We ran SevenNet-0 (machine-learned potential) on Ag2MgTeSe4 in #74 (+1% biaxial strain in the (010) plane) and found that its total energy per atom referenced to zero strain is 0.805 meV per atom and its mean biaxial stress (tension positive) is 0.554 GPa.

We ran PET-OMat-S (machine-learned potential) on AlY3Mg2 in #164 and found that its VRH shear modulus G is 30.31 GPa, its Young's modulus E in the Hill approximation is 74.71 GPa, its elastic modulus C11 is 99.40 GPa, its elastic modulus C12 is 25.44 GPa, its elastic modulus C13 is 14.75 GPa and its elastic modulus C33 is 110.1 GPa.

We ran PBEsol on SrFe2Se4 in I4/m (+1.6% biaxial strain in the (001) plane) and found that its strain component in the direction normal to (001) is -0.578 %.

When Ta3B4 in #71 is calculated with SCAN+rVV10, the atomic volume is 10.2 Å³ per atom. Experiment gives it a volume of 10.30 Å³/atom (diffraction).

When InSb in Pmna (-3% uniaxial strain along [001]) is calculated with r2SCAN, the cell length a is 5.898 Å, the b is 24.61 Å, the lattice parameter c is 3.064 Å, the mass density is 7.066 g cm⁻³, the avg. NN distance r_NN is 3.058 Å and the min. Sb–1NN distance is 3.042 Å. As measured, unstrained InSb (F-43m) has a density of 5.76 g/cm³ (single crystal).

When Ag2Sb2MnTe6 in C2/m is calculated with HSE06, the D(E) averaged from about 0.4 eV below to about 0.4 eV above E_F is 0.369 states/eV per atom, the spin polarization P close to the Fermi level is 29.94 % and the largest on-site spin moment is 4.551 μ_B.

We ran vdW-DF3-opt1 on PtHf2S6 in #164 and found that its ΔH_f is -1.33 eV per atom.

We ran MACE-MPA-0 (machine-learned potential) on CoHf4 in #72 (remark: without LO-TO splitting) and found that its highest-frequency Γ mode without LO–TO splitting is 188 1/cm.

We ran r2SCAN on CuSr2Sb in #225 and found that its atomic volume is 30.2 Å³ per atom.

We ran EAM (force field) on Pt5Al3 in Cmmm (remark: doubtful: it relaxed to a cell whose proportions differ from the given one's by over 8%) and found that its lowest ω_opt(Γ) (< 0 if imaginary) is 67.61 1/cm.

We ran PBEsol on AlCuAgNi in #47 (+2% biaxial strain in the (001) plane) (remark: doubtful) and found that its total energy per atom referenced to zero strain is 6.232 meV per atom.

We ran BLYP on Al3CuCo4 in #166 (on the lattice of Rh4CuAl3) and found that its D(E) averaged from about 0.2 eV below to about 0.2 eV above E_F is 0.820 states/eV per atom.

When Sn2Pb4Se5Te in #156 is calculated with HSE06, the theoretical energy band gap is 0.34 eV.

When Hg2Mg2S3Se in #35 is calculated with PBEsol, the K_0 is 56 GPa.

When B7N5P2 in R3m is calculated with r2SCAN, the cell length a is 2.744 Å, the lattice parameter c is 47.88 Å, the mass density is 3.312 g cm⁻³ and the avg. NN distance r_NN is 1.608 Å.

We ran PBEsol on Mo4WCr7V2Ta2 in #121 and found that its atomic volume is 13.6 Å³ per atom.